First-principles data

CoCrP (Pnma) | DFT-PBEsol | mass density: 7.309 g/cm³ | mean nearest-neighbour (NN) spacing: 2.227 Å | cell parameter a: 5.629 Å | cell parameter along the b axis: 3.481 Å | c: 6.582 Å | mean distance d$_{avg}$ of the 13 nearest atoms from the Cr site: 2.599 Å; vs measured: a = 5.765, b = 3.552, c = 6.682 Å (cell quoted from ICSD 622489, on the paper's own axes)
MgGeN$_2$ (magnesium germanium nitride) (R$\bar{3}$m), (0001) plane strained biaxially by +1% | MACE-MPA-0+D3(BJ) (machine-learned potential) (remark: without LO-TO splitting) | highest phonon wavenumber at q = 0 (without LO–TO splitting): 626 cm⁻¹
Al$_3$P$_2$As (Imm2), -2.25% [001] uniaxial strain, lateral dimensions fixed | GW (G₀W₀@PBE) | theoretical band-gap energy: 2.05 eV
Lu2CdSe4 (Fd-3m), +1.5% biaxial strain in the (110) plane | DFT-PBEsol | mass density: 6.785 g/cm³ | mean nearest-neighbour (NN) spacing: 2.689 Å | min. Lu–1NN distance: 2.783 Å | longest Lu bond length in the first coordination shell: 2.794 Å | strain along the (110) plane normal: -1.445 %; vs measured: unstrained Lu2CdSe4 (spinel, Fd-3m): density 6.76 g/cm³ (X-ray density)
KAgBr2 (P-3m1) | PBE+D3(BJ) | mean atomic volume: 28.6 Å3/atom
TaTiO$_4$ (I$\bar{4}$m2) | DFT-r2SCAN (remark: doubtful: it includes the strain energy of another functional's geometry) | E$_{form}$: -3.12 eV/atom
MoSe$_2$ (molybdenum diselenide), two-dimensional (2D) nanosheet | revPBE (remark: without LO-TO splitting) | highest phonon wavenumber at q = 0 (without LO–TO splitting): 331 cm⁻¹
HfNbIr₂O₈ (hafnium niobium iridium oxide) (#12), under uniaxial strain of +2% in the [001] direction | DFT-PBE | longest O bond length in the first coordination shell: 2.109 Å | average transverse strain: -0.855 %
cubic potassium niobate, +2% (001) biaxial strain, out-of-plane dimension fixed | DFT-r2SCAN | theoretical E$_g$^dir: 2.528 eV
ScGe2TaO8 (I-4) | DFT-PBE | conduction-band effective mass: 1.08 mₑ
MoKAsCl$_2$ (P$\bar{6}$m2), at the lattice parameters of KTiAsCl$_2$ | DFT (LDA) | theoretical band-gap energy: 0.00 eV
simple cubic bismuth (Pm$\bar{3}$m) | DFT-PBE | mean atomic volume: 35.0 Å3/atom; vs measured: Bi (R-3m): volume 35.39 Å³/atom (diffraction)
Sn$_2$GeSiO$_8$ (Cmm2) | DFT-PBEsol | longest O bond length in the first coordination shell: 2.059 Å
HfGa$_2$CaO$_6$ (R$\bar{3}$), at 3 gigapascals | DFT-PBEsol | mean atomic volume: 12.6 Å3/atom
Ruddlesden-Popper strontium orthotitanate, -1% [100] uniaxial strain | DFT-r2SCAN | mean atomic volume: 13.6 Å3/atom; vs measured: unstrained Sr2TiO4 (I4/mmm): volume 13.58 Å³/atom (diffraction)
CrTa$_3$Se$_8$, two-dimensional (2D) nanosheet | DFT (LDA) | mean nearest-neighbour (NN) spacing: 2.494 Å | distance between the outermost atomic planes: 3.354 Å | cell parameter a: 3.393 Å | cell parameter along the b axis: 11.60 Å | mean distance d$_{avg}$ of the 6 nearest atoms from the Cr site: 2.468 Å
PbSiCTe (R3m), at 2 GPa | DFT-PBE (remark: doubtful: the gap is so narrow that the bands may be crossed or inverted) | theoretical E$_g$^dir: 0.406 eV
TaHf$_3$S$_6$Se$_2$, two-dimensional (2D) nanosheet, strained +1.5% along both in-plane axes | PBE+rVV10L | mean density of states in a window of roughly ±0.2 eV centred on E$_F$: 0.313 states/eV per atom
ordered Sn$_{0.1}$Si$_{0.4}$Ge$_{0.5}$ (I$\bar{4}$m2), (001) plane strained biaxially by -2.4% | DFT-PBE | strain along the (001) plane normal: 1.731 %
CuMg$_4$O$_5$ (I4/mmm), (001) plane strained biaxially by +1% | DFT-PBEsol | mean density of states in a window of roughly ±0.2 eV centred on E$_F$: 0.312 states/eV per atom | strain-induced change in total energy: 1.549 meV per atom | mean in-plane stress (negative in compression): 2.879 GPa
Ni$_3$Co$_2$Si$_{10}$ (Immm), (001) plane strained biaxially by +2% | DFT-PBEsol | mean density of states in a window of roughly ±0.4 eV centred on E$_F$: 0.197 states/eV per atom | strain-induced change in total energy: 10.02 meV per atom | mean in-plane stress (negative in compression): 6.059 GPa
TaSiC2 (P63mc) | DFT-PBE (remark: without LO-TO splitting) | highest phonon wavenumber at q = 0 (without LO–TO splitting): 713 cm⁻¹
ordered Ta$_{0.5}$Nb$_{0.5}$Sb (Imm2) | PET-MAD-S 1.6+D3(BJ) (machine-learned potential) | E$_{form}$: -0.10 eV/atom
ordered WS$_{0.5}$Se$_{1.5}$ (P3m1), +1% [1$\bar{1}$00] uniaxial strain, lateral dimensions fixed | PBE+D3(BJ) | mean nearest-neighbour (NN) spacing: 2.494 Å | min. W–1NN distance: 2.420 Å | longest W bond length in the first coordination shell: 2.543 Å
FeTe (iron telluride) (Cmme), (001) plane strained biaxially by +2.4% | DFT-HSE06 | maximum atom-resolved spin moment: 3.111 μ_B; vs measured: unstrained FeTe (P4/nmm): ordered moment 2 μB (for Fe)
CrKAs$_2$O$_7$ (C2), (001) plane strained biaxially by -1.5% | DFT-PBEsol (remark: doubtful: the cells may differ in a second way, such as a distortion that only some of them made, so their differences needn't come from the stated change) | cell parameter a: 7.475 Å | c: 7.336 Å | mass density: 2.974 g/cm³ | mean nearest-neighbour (NN) spacing: 1.821 Å | min. O–1NN distance: 1.695 Å | longest O bond length in the first coordination shell: 1.787 Å
Hg2Sn2STe3 (Pmmm) | DFT-PBE | E$_{form}$: -0.17 eV/atom
InB$_5$P$_6$ (Cm) | PET-OMat-S (machine-learned potential) | E$_{form}$: -0.11 eV/atom
β-Fe$_2$PO$_5$, at 2.5 gigapascals | DFT-r2SCAN | mean atomic volume: 11.0 Å3/atom; vs measured: Fe2PO5 (I41/amd) at ambient pressure: volume 11.08 Å³/atom (293 K, diffraction)
rock-salt indium arsenide (Fm$\bar{3}$m) | MS2 (remark: without LO-TO splitting) | highest phonon wavenumber at q = 0 (without LO–TO splitting): 114 cm⁻¹; vs measured: InAs (F-43m): highest zone-centre phonon 217 cm⁻¹ (at room temperature, by Raman scattering)
ZnCu$_2$Ni (P4/mmm), (001) plane strained biaxially by -1% | DFT-PBE | mean density of states in a window of roughly ±0.2 eV centred on E$_F$: 0.277 states/eV per atom | ⟨v$_F$⟩: 6.237 10⁵ m/s
CdZn2O3 (P63mc) | optB88-vdW | lowest q = 0 optical phonon frequency ν$_{opt}$ (minus sign if imaginary): 21.16 cm⁻¹